DFT results

1. Mo3 S8 Ta1 in P6̄m2, +3% axial strain in the [0001] direction: DFT-LDA calculated electronic band gap 0.00 eV
2. Br8 Cd1 Na6 in Fm3̄m: DFT (PBEsol) static dielectric constant κ 6.4
3. Al2 As1 P1 in R3m: WC second-order elastic constant C13 40.33 GPa, second-order elastic constant C33 149.8 GPa, second-order elastic constant C44 37.10 GPa, isotropic Poisson ratio (VRH) 0.269, theoretical Vickers hardness (Hv, empirical model) 6.356 GPa, longitudinal sound velocity vl (polycrystalline) 6.645 km/s
4. Re1 S1 Se1 in R3m: PBE+D3(BJ) calculated electronic band gap 0.00 eV [observed: Re1 S1 Se1 (alloy, P-1): optical gap 1.39 eV (exciton peak in optical absorption)]
5. Mo1 S2 Se2 W1 in Pm, +3% (001) biaxial strain: r2SCAN meta-GGA calculated smallest direct gap 1.334 eV [observed: Mo1 S2 Se2 W1 (alloy, P63/mmc): optical gap 1.74 eV (nanostructure, UV-Vis absorbance)]
6. Ir2 Mn2 O7 in Fd3̄m: PBE+U volume 11.5 Å3/atom
7. potassium germanium triiodide (KGeI₃) in R3m: DFT (PBEsol) hole effective mass mh* harmonically averaged over directions 0.062 m0
8. HfSeN2S in I-4m2: DFT (PBE) DOS within ~0.2 eV of EF 0.650 states/eV per atom
9. MoS2, sheet: HSE06@PBE ionization energy 6.08 eV
10. Al1 In1 N2 in Pna2₁: r2SCAN meta-GGA cell parameter a 5.715 Å, b lattice parameter 6.647 Å, c-axis lattice parameter 5.361 Å, density ρ 5.539 g/cc, avg. NN distance rNN 1.954 Å, minimum distance from N to its nearest neighbors 1.881 Å
11. HgZnSe2 in P3m1, at 3 GPa: r2SCAN meta-GGA cell parameter a 4.092 Å, c-axis lattice parameter 27.38 Å, density ρ 7.090 g/cc, avg. NN distance rNN 2.481 Å, minimum distance from Hg to its nearest neighbors 2.589 Å, d_max from Hg to its first coordination shell 2.614 Å
12. PtH4 in I41md, +2% biaxial strain in the (001) plane: DFT (PBEsol) strain energy per atom 1.551 meV per atom, average of the two in-plane principal stresses (tension taken as positive) 1.712 GPa
13. S1 Se1 Zr1, freestanding sheet: r2SCAN meta-GGA CBM depth below vacuum 5.31 eV
14. Ba2TiSnO6 in P4/mmm: optB88-vdW volume 13.6 Å3/atom
15. Ti3NbO8 in Immm, on the lattice of Ti3VO8: DFT (PBEsol) (remark: doubtful) DOS within ~0.4 eV of EF 0.343 states/eV per atom
16. Mg1 Na1 Sb1 in P4/nmm, -1.2% (001) biaxial strain: DFT (PBE) lattice strain perpendicular to the (001) planes 0.714 %